First-principles data

[HSEsol] Zr2Ir3Cd2 (space group R-3m): V/N = 18.3 A^3/atom
[DFT-HSE06] ZnV3Nb2 (space group Amm2): theoretical energy band gap = 0.00 eV
[DFT-r2SCAN] AgPdNb4 (space group Cmmm), lattice fixed to that of Zr4PdAg (remark: without LO-TO splitting): maximum zone-center phonon frequency (no LO-TO splitting) = 111 1/cm
[DFT-PBEsol] Zn2Cd3Se2Te3 (space group Imm2), -2% isotropic strain within the (010) plane (remark: without LO-TO splitting): maximum zone-center phonon frequency (no LO-TO splitting) = 204 1/cm
[DFT-r2SCAN] In3Sc2YN6 (space group P-3m1): V/N = 12.5 A^3/atom
[DD-r2SCANH] ZrKF5 (space group Immm): theoretical min. direct gap = 12.84 eV
[DFT-r2SCAN] Nb3Ru4Ag (space group I4/mmm), on the lattice of Nb3Ru4Cu: basal-plane ρe-ph at 300 K = 37.56 μΩ-cm, phonon-limited resistivity along the c axis at 300 K = 40.67 μΩ-cm, electron-phonon coupling strength λ = 0.511, mean free path of electrons at 300 K = 20.02 nm
[DFT-PBEsol] Li2CrOCl5 (space group Cm): formation energy from the elements = -1.39 eV atom⁻¹
[DFT-PBEsol] SrK2SiO4 (space group I-42m): formation energy from the elements = -2.39 eV atom⁻¹
[DFT-r2SCAN] strontiofluorite (SrF2) (remark: doubtful: two programs disagree under PBEsol): directionally averaged lattice thermal conductivity κL at 300 K = 10.71 W/mK, mean phonon thermal conductivity κph at 300 K, excluding phonon-isotope scattering = 10.73 W/mK [measured: thermal conductivity 0.1 W/(cm K)]
[DFT-PBEsol] GaInSSe2 (space group Cc): CBM effective mass = 0.22 mₑ
[DFT-PBEsol] YPdRhGe2 (space group I-4m2): V/N = 17.3 A^3/atom
[optPBE-vdW] Fe4Mo (space group I4/m): V/N = 12.4 A^3/atom
[AM05] CuIrBa2 (space group Amm2): V/N = 28.6 A^3/atom
[DFT-r2SCAN] BiRhLaO6 (space group P312) (remark: without LO-TO splitting): maximum zone-center phonon frequency (no LO-TO splitting) = 647 1/cm
[DFT-HSE06] BaMgAsCl (space group P4/nmm): elastic Debye temperature θD = 242.8 K
[DFT (LDA)] chalcopyrite GaCuS2 (space group I-42d): theoretical energy band gap = 0.70 eV [measured: band gap 2.4 eV]
[AM05] NbAlCa2O6 (space group Fm-3m): theoretical energy band gap = 3.02 eV
[MACE-MPA-0 (machine-learned potential)] Hf2ZrO (space group Cmmm): V/N = 17.3 A^3/atom
[DFT-PBEsol] SnCu3 (space group Pm-3m): V/N = 13.9 A^3/atom [measured: SnCu3 (Cmcm): volume 14.28 Å³/atom (293 K, diffraction)]
[TASK] Zn3BeS3Se (space group R3m): theoretical energy band gap = 3.49 eV
[mBEEF] MgSiPAs (space group I212121): V/N = 21.9 A^3/atom
[r2SCAN+SOC] W6GeSi (space group Pm-3): DOS near EF (about ±0.2 eV) = 0.432 states/eV per atom
[DFT-PBEsol] Zn4OS3 (space group Pmn21): V/N = 17.1 A^3/atom